Calculated properties

Compound  Symmetry  System  observed  Theory  Result
ZnRuSr2O6  C2/m  -  -  WC  calculated electronic band gap 0.0 eV
wurtzite ZnSe  -  P = 4 GPa  ZnSe (F-43m) at ambient pressure: shear modulus = 28.5 GPa (polycrystal), Young's modulus = 75.4 GPa (polycrystal, ultrasonic pulse-echo overlap)  PBEsol  Hill shear modulus 27.35 GPa; E_Hill 73.86 GPa; elastic stiffness constant C11 120.6 GPa; elastic stiffness constant C12 67.84 GPa; elastic stiffness constant C13 54.76 GPa